At the r2SCAN-L level, barium palladium germanide (BaPdGe3) [I4mm] (under an applied pressure of 0.5 GPa) shows an electronic density of states near the Fermi level (within about 0.2 eV) of 0.412 states/eV per atom.
At the GGA-PBEsol level, KSiO2H [Cmcm] (remark: doubtful) shows a harmonic mean of the directional hole effective masses of 4.576 m_0.
At the HSE level, the Ti-Ru-Al compound TiRu3Al2 [Cmmm] (remark: without LO-TO splitting) shows a highest phonon wavenumber at q = 0 (without LO–TO splitting) of 349 cm-1.
At the HSE12s+SOC level, CaLaPd2As2 [P-3m1] shows an electronic density of states near the Fermi level (within about 0.2 eV) of 0.214 states/eV per atom.
According to vdW-DF-cx, ordered Mg0.25Hg0.75S [P3m1] has a calculated smallest direct gap of 0.378 eV.
According to GGA-PBEsol, cesium osmium fluoride (CsOsF6) [R-3m] has a cell volume per atom of 18.8 Å³/atom.
According to r²SCAN, scandium bismuth gallium oxide (Sc2BiGaO) [P4/mmm] has a crystallographic density D_x of 6.538 g/cm^3, an average nearest-neighbor distance ⟨d_NN⟩ of 2.421 angstrom, an average distance from Sc to its 2 nearest neighbors of 2.137 angstrom and an average distance from Bi to its 2 nearest neighbors of 2.673 angstrom.
At the HSEsol level, titanium oxide (Ti4O) [Pm-3m] shows a cell volume per atom of 13.8 Å³/atom.
At the LDA level, the Mg-Zr-Ir-In compound MgZrIrIn [F-43m] (+3% strain along [110], no Poisson relaxation) shows a calculated energy band gap of 0.58 eV.
At the HISS level, ordered Sn0.25Si0.25Ge0.5 [Pmc21] shows a calculated smallest direct gap of 0.657 eV.
According to CHGNet 0.3.0 (machine-learned potential), vanadium gallium fluoride (VGaF6) [R-3] has a cell volume per atom of 12.9 Å³/atom.
At the HSE level, cubic Na3PSe4 [I-43m] shows an a of 7.325 angstrom, a crystallographic density D_x of 3.513 g/cm^3 and an average nearest-neighbor distance ⟨d_NN⟩ of 2.505 angstrom. When it is measured, a = 7.309 Å (powder).
At the GGA-PBEsol level, BaMg2Cu2 [I4/mmm] shows an incompressibility of 42 GPa.
At the vdW-DF2 level, calcium mercury iodide (Ca2HgI4) [R-3m] shows an incompressibility of 10 GPa.
According to HSE, cesium rubidium lithium iodide (CsRbLi4I6) [C2/m] has an electron effective mass m* of 0.32 m_0.
According to vdW-DF2, calcium gold silver germanide (CaAuAgGe2) [F222] has a cell volume per atom of 23.5 Å³/atom.